[DFT (PBEsol)] PuRu3B2 in P6/mmm: bulk modulus = 249 GPa
[r2SCAN meta-GGA] Mg3CuN in Pm-3m: bulk modulus = 83 GPa
[PET-OMat-S (machine-learned potential)] Pb2MgNSb in P4/mmm: bulk modulus = 60 GPa
[r2SCAN meta-GGA] AuCu3-type GdSn3 (remark: not the ground state): bulk modulus = 63 GPa
[DFT (PBEsol)] LaRhGa4Si2 in P4/mmm: bulk modulus = 102 GPa
[MACE-MPA-0 (machine-learned potential)] Mn6SSe4Te in P3m1: bulk modulus = 41 GPa
[DFT (PBEsol)] ScGaB2O6 in R-3: bulk modulus = 186 GPa
[SOGGA] NbNi2 in Immm: bulk modulus = 224 GPa
[SevenNet-0 (machine-learned potential)] ZrRuFePb in F-43m: bulk modulus = 157 GPa
[MACE-MPA-0 (machine-learned potential)] Hf5Mn4Cu in P4/mmm: bulk modulus = 123 GPa
[DFT (PBEsol)] V8CrMo in C2/m: bulk modulus = 213 GPa
[PET-OMat-S (machine-learned potential)] FeAg2Cu3Sn6 in P3m1: bulk modulus = 64 GPa
[MACE-MPA-0 (machine-learned potential)] RuH3 in Pm-3m: bulk modulus = 198 GPa
[MACE-MPA-0 (machine-learned potential)] Sc3AsOS2 in C2/m: bulk modulus = 59 GPa
[r2SCAN meta-GGA] hafnium monosulfide in P6_3/mmc: bulk modulus = 158 GPa
[DFT (PBEsol)] Nb5Sn in Cmmm: bulk modulus = 175 GPa
[DFT (PBEsol)] NaTe in P63/mmc, at 0.5 GPa: bulk modulus = 27 GPa
[PET-OMat-S (machine-learned potential)] FeCo3 in P6_3/mmc: bulk modulus = 142 GPa
[MACE-MPA-0 (machine-learned potential)] SnSiNi6Ge4 in P6/mmm: bulk modulus = 135 GPa
[DFT (PBEsol)] B2 RhGa in Pm-3m: bulk modulus = 212 GPa
[PET-OMat-S (machine-learned potential)] FePd3Ni4 in I4/mmm: bulk modulus = 173 GPa
[DFT (PBEsol)] MnRu5Ga4 in P4/mmm, with the lattice vectors of MnCo5Ga4: bulk modulus = 447 GPa
[r2SCAN meta-GGA] HfCr6P4 in P-6m2: bulk modulus = 233 GPa
[PET-MAD-S 1.6 (machine-learned potential)] Cd2HgS2Te in Cm: bulk modulus = 49 GPa
[DFT (PBEsol)] LiCdBN2 in I-4m2: bulk modulus = 82 GPa
[PET-OMat-S (machine-learned potential)] FeGe2SeTe2 in Immm (remark: not the ground state): bulk modulus = 51 GPa
[DFT (PBEsol)] Sc2PtGa in P4/mmm, with the lattice vectors of Sc2CoGa (remark: doubtful: differences from other cells or methods may come from unequal k-meshes, smearings or other settings): bulk modulus = 147 GPa
[r2SCAN meta-GGA] dinickel boride in P6_3/mmc: bulk modulus = 214 GPa [experimental value: Ni2B (I4/mcm): bulk modulus 236.8 GPa (powder, high-pressure X-ray diffraction)]
[DFT (PBEsol)] BaYRe4P4 in P4/mmm, at a pressure of 3 GPa: bulk modulus = 129 GPa
[DFT (PBEsol)] Ba2UNiO6 in Fm-3m: bulk modulus = 129 GPa
[MACE-MPA-0 (machine-learned potential)] ZrAu5Ag2 in I4/mmm: bulk modulus = 109 GPa
[SOGGA] yttrium sesquisulfide in P2_1/m, with the lattice vectors of Bi2S3: bulk modulus = 22 GPa